Computed values

## Y5Ge3C (P63/mcm), (0001) surface, ending in half a plane of Y2C over Y3Ge3
r2SCAN results
outward displacement of the outermost Y atoms relative to the slab centre: -0.04 Å
outward displacement of the outermost C atoms relative to the slab centre: -1.81 Å

## V₂S₉ (No. 15)
r2SCAN+rVV10 results
magnetic moment per atom: 0.00 μB per atom

## La₃YO₆ (No. 148), O vacancy, 18f position, fractional coordinates 0.03, 0.21, 0.41, synthesis conditions most favouring the defect
r2SCAN with HSE06 band edges results
remark: further charges may be stable
E_form (E_F at midgap): -1.18 eV

## BaCuV₂O₇ (100) (No. 62), top layer Ba, then 2 O
r2SCAN results
position of filled surface states above the valence band edge: 0.11 eV
directionally averaged tensile surface stress: 0.0 N/m

## Sr₃La₂N₄ (001) (No. 12), top layer La, then N
r2SCAN results
E_vac − E_F: 2.07 eV

## Ag2HgSnSe4 (Pmn21), Hg vacancy, in the growth that favours it most
r2SCAN+rVV10 with HSE06 band edges results
E_form at the VBM (q = +1): 2.12 eV
E_form at the VBM (q = 0): 1.29 eV
E_form at the VBM (q = -1): 1.47 eV
E_form at the VBM (q = -2): 1.68 eV

## monoclinic CoAs₂, N replacing As, Wyckoff site 4e at 0.16, 0.13, 0.83, growth conditions giving the lowest defect formation energy
r2SCAN with HSE06 band edges results
E_form (E_F at midgap): 3.03 eV

## monoclinic ZrO₂, defect pair of the O self-interstitial and Cl replacing O
HSE06 results
remark: Cl_O–O_i(+3) has rearranged away from the named sites
(+3/+1) level relative to the valence band maximum: 1.08 eV
(+3/+1) level's depth below the conduction band minimum: 4.13 eV

## Mg₂CdCl₆ (No. 12)
r2SCAN+rVV10 results
area-normalized exfoliation energy: 11.4 meV/Å²
E_exf: 45 meV/atom
ionization potential of the 2D sheet: 8.30 eV
electron affinity E_EA of the free-standing monolayer: 3.08 eV

## Au(SeO₃)Cl (No. 2)
r2SCAN+rVV10 results
atomic volume: 17.5 Å^3/atom
experiment: volume = 17.79 Å³/atom (diffraction)

## 2H-CuScO₂ (101̄1), top layer a half-occupied layer of Sc, then O, from the bulk band edges
HSE06 results
VBM depth below vacuum: 3.96 eV

## C2H2AgClN2S2 (P212121), (001) surface, ending in S over Ag, from the bulk band edges
r2SCAN+rVV10 results
VBM depth below vacuum: 6.03 eV

## BaAl2 (Fd-3m), neutral Ba vacancy, Ba-rich
r2SCAN results
E_form: 2.14 eV

## hexagonal La₂O₃ (No. 164), oxygen–lanthanum divacancy
HSE06 results
remark: v_La–v_O(-5) may not be converged
defect magnetic moment μ in the q = -5 state: 0 μB

## 4H-SiC, Zn interstitial migration, q = +2
RPA+ on HSE06's orbitals results
remark: this method missed its lab check
migration barrier in the (0 0 1) plane: 1.48 eV

## In₃AsP₂ (No. 9), Si replacing P, crystallographic site 4a located at 0.38, 0.25, 0.63
r2SCAN+rVV10 with HSE06 band edges results
(0/−1) level relative to the valence band maximum: 0.03 eV
(0/−1) level's depth below the conduction band minimum: 1.04 eV

## SrMnIrO6 (P312), neutral Mn vacancy, Mn-rich
r2SCAN+U results
change in total magnetization: 1 μB

## tetragonal YSF, Zr replacing Y
HSE06 results
remark: further charges may be stable
(+1/0) level relative to the valence band maximum: 2.26 eV
(+1/0) level's depth below the conduction band minimum: 0.02 eV

## Al₂SeS₂ (110) (No. 109), top layer Al, then a half-occupied layer of S and Se
r2SCAN+rVV10 results
outward displacement of the outermost Al atoms relative to the slab centre: -0.63 Å

## BiZn₂VO₆ (No. 2)
r2SCAN results
ΔH_f: -1.92 eV/atom

## Y₄CS₂ (201) (No. 65), top layer Y, then Y₂CS₂
r2SCAN results
outward displacement of the outermost Y atoms relative to the slab centre: -0.48 Å

## CdGa₄P₄S (011̄20) (No. 160), top layer CdGa₄P₄, then S, from the bulk band edges
HSE06 results
VBM depth below vacuum: 5.73 eV

## Tb₂Cu₂In (110) (No. 127), top layer a half-occupied layer of In, then Tb
r2SCAN results
outward displacement of the outermost In atoms relative to the slab centre: -0.21 Å

## Hg₂GeSiAs₄ (No. 82), P replacing Si, at the defect's most favorable μ limit
r2SCAN+rVV10 with HSE06 band edges results
E_form (E_F at midgap): 0.52 eV

## antiperovskite Ca₃SnO, Ca self-interstitial
HSE06 results
remark: further charges may be stable
(+2/+1) level relative to the valence band maximum: 0.36 eV
(+2/+1) level's depth below the conduction band minimum: 0.01 eV
(+1/0) level relative to the valence band maximum: 0.37 eV
(+1/0) level's depth below the conduction band minimum: 0.00 eV

## TeSe (No. 1), H interstitial, at the defect's most favorable μ limit
r2SCAN+rVV10 with HSE06 band edges results
E_form (E_F at midgap): 1.42 eV

## rock-salt HfN (Fm-3m), dilute Sb solute
r2SCAN results
remark: it replaces Hf; with a chemical potential of -1.16 eV for the replaced atom
E_sol relative to the pure solute element: 6.44 eV

## W0.233Mo0.767C (P-6m2), random alloy
r2SCAN results
ΔH_f: -0.16 eV/atom

## Ti₂Ir₂BiAs (No. 6)
r2SCAN results
minimum titanium–iridium bond distance d_min: 2.48 Å
minimum iridium–arsenic bond distance d_min: 2.52 Å
minimum iridium–bismuth bond distance d_min: 2.66 Å

## zircon-type HfSiO₄, defect pair of Ti replacing Hf and a Si-on-Hf antisite defect
HSE06 results
remark: Si_Hf–Ti_Hf(-4) may not be converged
association energy for Si_Hf⁻² + Ti_Hf⁻² ⇌ (Si_Hf-Ti_Hf)⁻⁴ (positive = bound): -0.54 eV

## SrRu₂P₂ (No. 139), Cu in dilute solid solution
r2SCAN results
remark: it replaces Ru
enthalpy of dissolution per solute atom at saturation: 0.79 eV
change in volume on solute incorporation: -3.4 Å³ per solute atom

## ZrFe₀.₅Co₀.₅Si (No. 62), randomly substituted solid solution
r2SCAN results
atomic volume: 15.1 Å^3/atom